Simulation summary

Sr5Te2S3 (R-3m) by HSE06 with spin-orbit coupling → share of Rashba's pattern in the conduction edge's spins in HSE06 0.00 %, valley splitting of the valence edge in HSE06 0.000 meV, excess of the least direct gap over the band gap with spin-orbit coupling in HSE06 0.88 eV
H7Sb2Si2 (P-1, no. 2) by r²SCAN → volume 19.0 Å³/atom
intermetallic RhIr2 (P-3m1, no. 164) by r²SCAN → net magnetic moment 0.00 μB/atom
ordered Mg0.5Cd0.25Zn0.25S (I-42m, no. 121) by the study of doping limits (r2SCAN, against HSE06's band edges) → n-type doping limit below the conduction-band bottom -0.18 eV, p-type doping limit above the valence-band top 0.25 eV
TlSr2AlO5 (Ima2) by HSE → volume 14.8 Å³/atom
MgZn3O4 (Cm) by HSE → net magnetic moment 0.00 μB/atom
Co8Li3Si8Ti3V5 (R3m, no. 160) by r²SCAN → formation energy -0.55 eV/atom
Sn2S3 (R-3m) by r2SCAN+rVV10 → formation energy -0.45 eV/atom; vs experiment: Sn2S3 (Pnma): formation enthalpy -263.59 kJ/mol (298 K)
Sc12Hf11WN24 (scandium hafnium tungsten nitride) (P-3m1, no. 164) by r²SCAN → energy above competing phases 28 meV/atom, states at Fermi level 0.19 per eV per atom
AgMg23O48TcW7 (P1, no. 1) by r2SCANh → calculated band gap with spin-orbit coupling 1.47 eV, energy above competing phases 84 meV/atom
Y3BiO6 (yttrium bismuth oxide) (Ia-3, no. 206) by GGA-PBEsol → formation energy -3.04 eV/atom
Mn7(As3O6)2(OH)8 (R-3), scheme: MBD-FI, parts: layers by HSE06+TS (on r2SCAN+U+rVV10's structures) → exfoliation energy in HSE06+TS 12.5 meV/Å²
CuEr4Na3O32Pd24 (R3, no. 146) by GGA-PBEsol → formation energy -1.12 eV/atom
Sr2Mn2O5 (strontium manganese oxide) (Pbam, no. 55), point defect O_{i} by r2SCAN+U → binding energy of one added O atom 1.39 eV, volume that one added O atom takes up -0.5 Å³, change of the cell's net moment with one O atom added 0.00 μB, size of the change of volume on adding one O atom 0.5 Å³
NO3TaTi3(110) surface (Amm2, no. 38) by r²SCAN → surface energy 2.07 J/m2
intermetallic LiAu14Zn10In3 (R3, no. 146) by r²SCAN → density 13.26 g/cm³, cohesive energy 2.79 eV/atom, states at Fermi level 0.214 per eV per atom
Ba4Sc2Hf2O11 (C2) by r²SCAN → density 6.65 g/cm³, energy above competing phases 23 meV/atom, cohesive energy 6.70 eV/atom
Hf2TiSnO8 (hafnium titanium tin oxide) (P2, no. 3) by r²SCAN → density 7.76 g/cm³, energy above competing phases 35 meV/atom, cohesive energy 6.78 eV/atom
C15LiNb10S6Ta6Ti2 (P31m, no. 157) by r²SCAN → volume 12.8 Å³/atom
TaMoO4 (tantalum molybdenum oxide) (I41md, no. 109) by r²SCAN → density 7.96 g/cm³, energy above competing phases 53 meV/atom, cohesive energy 6.70 eV/atom
NdTaO4 (P21/c) by r²SCAN → volume 13.2 Å³/atom; vs experiment: NdTaO4 (C2/c): volume 13.06 Å³/atom (diffraction)
Ta4C3 (tantalum carbide) (R3m, no. 160) by r²SCAN → density 14.67 g/cm³, energy above competing phases 59 meV/atom, cohesive energy 8.47 eV/atom, states at Fermi level 0.19 per eV per atom
BaMgCdTe3 (barium magnesium cadmium telluride) (Cmcm, no. 63), (001) surface plane by r²SCAN (remark: may be polar) → surface energy 0.52 J/m2
CsRu6Al4As2 (cesium ruthenium aluminum arsenide) (P4/mmm, no. 123) by r²SCAN → volume 17.8 Å³/atom